In₃Al₃Sb₂As₄ (P3m1), -3% biaxial strain in the (11-20) plane | r²SCAN | lowest zone-center optical phonon frequency (negative if imaginary): 29.32 cm^-1
ScPtZn (P-62m) | PET-MAD-S 1.6 (machine-learned potential) | formation energy per atom: -1.02 eV/atom
Nb₂PdSi₂ (Immm), -1.5% uniaxial strain along [100] | HSE06 | D(E) averaged from about 0.2 eV below to about 0.2 eV above E_F: 0.238 states/eV per atom | strain energy per atom: 2.796 meV atom⁻¹ | longitudinal stress in uniaxial tension (+) or compression (−): -3.798 GPa
Ba₂ScO₃F (P4/nmm) | HSE06 | cell volume per atom: 16.7 A^3/atom
Ga₃Al₂N₃P₂ (R3m) | HSE06 | D(E) averaged from about 0.2 eV below to about 0.2 eV above E_F: 0.029 states/eV per atom
Ti₃Ni₂Ga (P4/mmm) | PET-OMat-S (machine-learned potential) | bulk modulus: 129 GPa
LiF₃ (R-3m) | WC (remark: doubtful: it relaxed to a cell whose proportions differ from the given one's by over 8%) | theoretical lowest direct band-gap energy E_dir: 2.147 eV
CuIn2 (Fm-3m) | r²SCAN-L | D(E) averaged from about 0.2 eV below to about 0.2 eV above E_F: 0.346 states/eV per atom | average band velocity magnitude at E_F: 12.62 10⁵ m/s
SO₂ (Ama2) | r²SCAN (remark: doubtful: it relaxed to a cell whose proportions differ from the given one's by over 8%) | cell volume per atom: 13.7 A^3/atom [measured: SO2 (Aea2): volume = 18.45 Å³/atom (143 K, diffraction)]
Ti₂VAlN₂ (Imm2) | HSE06 (remark: doubtful: the average over energy may be far from the value at the Fermi level itself, and can even change the other way) | D(E) averaged from about 0.2 eV below to about 0.2 eV above E_F: 0.426 states/eV per atom
Rb2PtSe2 (Immm), on the lattice of Rb2PtS2 | PBEsol | static dielectric constant κ: 8.5
BaRhCoP2 (I-4m2) | SevenNet-0 (machine-learned potential) | formation energy per atom: -0.92 eV/atom
Sc₅YO₉ (P31m) | OFR2 | theoretical bandgap energy: 3.67 eV
In₂O₃ (R-3) | r²SCAN | length of lattice vector a: 5.551 angstrom | cell length c: 15.13 angstrom | mass density: 6.851 g/cm^3 | ⟨d_NN⟩: 2.121 angstrom [measured: In2O3 (cubic, Ia-3): density = 7.18 g/cm³ (298 K)]
TaGe (Cmcm) | LDA (remark: doubtful) | average band velocity magnitude at E_F: 3.571 10⁵ m/s
CaN₂Cl₂ (C2/m), +2.4% biaxial strain in the (001) plane | MACE-MPA-0+D3(BJ) (machine-learned potential) | cell volume per atom: 27.7 A^3/atom